Calculated properties

formula	symmetry	method	V/N [Å3/atom]	experiment
CaB2C2	#140	DFT-r2SCAN	10.6	-
tetragonal Na3PS4	P-421c	r2SCAN+rVV10	20.7	volume 21.44 Å³/atom (300 K, diffraction)
Sr2CeNb2N6	I4/mmm	DFT-r2SCAN	14.9	-
Al2SiO5	#58	DFT-HSE06	10.7	volume 10.71 Å³/atom (295 K, diffraction)